Calculated properties

iron digermanide in Fmmm, #69 | r2SCAN+rVV10 | net moment: 0.00 μB/atom
K6IrCrF12 in R-3m, #166 | r²SCAN | net moment: 0.15 μB/atom
LaCo2As2 in I4/mmm, +1.5% biaxial strain in the (001) plane | LDA | net moment: 0.30 μB/atom; vs expt.: LaCo2As2 (I4/mmm): net moment 0.176 μB/atom (with 1.98 Co atoms per formula unit, at 10 K, from the magnetisation in a field, on a polycrystal)
MnCdCl4, sheet, on the lattice of MgCdCl4 | PBEsol | net moment: 0.83 μB/atom
Mn3Ni3Ge2 in Amm2, #38 | vdW-DF-cx | net moment: 0.79 μB/atom
VHfCN in P4/mmm, +2% biaxial strain in the (001) plane | PBE (remark: doubtful) | net moment: 0.13 μB/atom
HFeSe2 in Pnnm, #58, biaxial ε_∥ = +2.4%, (001) plane | PBEsol | net moment: 0.22 μB/atom
FeCo3PdNi3 in P-4m2, #115 | PBEsol | net moment: 1.22 μB/atom
FeSn3O2F10 in C2/m, #12 | PBE+U | net moment: 0.29 μB/atom
CoPdCu in P-3m1, #164, biaxial ε_∥ = -1.5%, (0001) plane | WC | net moment: 0.63 μB/atom
MnVSb2Br2 in Pm, #6 | MS2 | net moment: 0.74 μB/atom
layered Li2MnO3, uniaxial [100] strain of -0.75% | PBEsol (remark: not the ground state) | net moment: 0.50 μB/atom
Ba2CuCl4I2 in I4/mmm | SCAN | net moment: 0.11 μB/atom
Na2V6O13 in C2/m, #12 | r²SCAN | net moment: 0.29 μB/atom
ScLuTi2O6 in P-3m1, #164 | vdW-DF-C09 | net moment: 0.11 μB/atom
AsVSe2Te2 in P2/m, #10, at the lattice parameters of SbVSe2Te2 | LDA | net moment: 0.00 μB/atom
perovskite-type Mn4C in Pm-3m, on the lattice of Mn4N | PBEsol (remark: doubtful: the run may have ended in a false, metastable or unconverged electronic or spin state) | net moment: 0.00 μB/atom
CrCoAs in P-62m | r²SCAN (remark: not the ground state) | net moment: 1.30 μB/atom
TiVO4 in I-4m2, #119, biaxial ε_∥ = +3.6%, (001) plane | LDA | net moment: 0.16 μB/atom
CdI2-type vanadium dichloride in P-3m1, #164 | LDA+U (remark: not the ground state) | net moment: 1.00 μB/atom
Li2MgMn3O8 in R-3m, #166 | LDA | net moment: 0.64 μB/atom; vs expt.: Li2MgMn3O8 (P4332): net moment 0.643 μB/atom (roughly, at 1.8 K, by magnetisation measurements, on a polycrystal)
Ni2NBr in P-6m2, #187 | PBE | net moment: 0.00 μB/atom
Nb2Co3Ag in R-3m, #166 | MS2 | net moment: 0.82 μB/atom
C14 ScFe2 in P63/mmc, spins ferromagnetic | r²SCAN | net moment: 1.04 μB/atom; vs expt.: ScFe2 (P63/mmc): net moment 0.967 μB/atom (at 4.2 K, by magnetometry)